According to HISS, Hf substituting for Nb (next to 1 C and 5 N) in ZrNbCN (P4mm) (12.5% Hf) has a mean density of states in a window of roughly ±0.4 eV centred on E_F of 0.269 states/eV per atom.
At the r2SCAN+rVV10 level, In_Zn in ordered Mg0.5Zn0.5Sc2O4 (R3m, #160) (substitution level 1/4) shows a calculated widest band gap in the vicinity of the Fermi level of 3.402 eV and a calculated energy gap between occupied and unoccupied states of 0.236 eV.
According to HSE06, Pb2PdCl6 (P21/c, #14) has a volume of 28 Å³ per atom.
According to HSE06, a (100)-oriented Zr2Rh2Ag surface (P4/mbm, #127) (11.2 Å thick) has a calculated E_g of 0.0 eV.
At the HSE06 level, BaGa2O4 (barium gallate) (P6322, #182) shows a calculated E_g of 4.8 eV.
According to PBEsol+DMFT, the (010) surface of VWMo2Si8 (Cmm2) (7.8 Å film) has a calculated E_g of 0.0 eV.
At the r2SCAN level, Ag4Hg2Sn2Se7S (Pm) shows a Se–neighbour distance averaged over the 4 closest atoms of 2.642 angstrom and a S–neighbour distance averaged over the 4 closest atoms of 2.527 angstrom.
At the LDA level, a (001)-oriented BaCuSn2 surface (Cmcm, #63) (9.2 Å thick) (remark: doubtful: it includes the strain energy of another functional's geometry) shows a specific surface energy of 0.9 J/m².
According to PBEsol, Mn3FeB2C2 (Pm, #6) (remark: doubtful: two programs disagree under PBEsol) has an excess enthalpy over a mechanical mixture of Pm Mn3FeB4 and Pm Mn3FeC4 of 35.08 meV atom⁻¹.
At the PBEsol+DMFT level, Zr_Sc in ScTiMn4 (F-43m, #216) (substitution level 1/4) shows a largest persistent d-electron local moment in the paramagnet of 0.853 Bohr magnetons and a largest instantaneous d-shell moment m_inst of 2.226 Bohr magnetons.
At the WC level, Sc_Yb in Yb3PbO (Pm-3m, #221) (doped with 16.7% scandium) (remark: doubtful: the average over energy may be far from the value at the Fermi level itself, and can even change the other way) shows a mean density of states in a window of roughly ±0.4 eV centred on E_F of 1.594 states/eV per atom.
At the PBEsol level, Ti2TaMn (P4/mmm, #123) shows an elastic stiffness constant C13 of 126.1 GPa, an elastic stiffness constant C33 of 228.7 GPa, an elastic stiffness constant C44 of 32.12 GPa, a Voigt-Reuss-Hill Poisson ratio ν_VRH of 0.393, a polycrystalline longitudinal sound velocity of 4.955 km s⁻¹ and a polycrystalline transverse sound velocity of 2.084 km s⁻¹.
At the PBEsol level, CoNi2Cu2 (P-3m1, #164) shows a mean density of states in a window of roughly ±0.4 eV centred on E_F of 0.914 states/eV per atom, a spin polarization ratio near the Fermi energy of -54.30 % and a largest local magnetic moment (spin contribution) of 1.702 Bohr magnetons.
At the PBEsol level, ordered Mg0.4Cd0.5Hg0.1Te (C222, #21) shows a formation energy from the elements of -0.5 eV/atom.
According to HSE06, ordered In0.6Al0.4P (I-4m2, #119) has a calculated E_g of 2.1 eV. In experiments on In0.6Al0.4P (alloy, P63mc), the band gap is 2.23 eV (nanostructure, 300 K, photoluminescence).
According to HISS, Ta4FeCo (I422) has a mean density of states in a window of roughly ±0.4 eV centred on E_F of 0.630 states/eV per atom.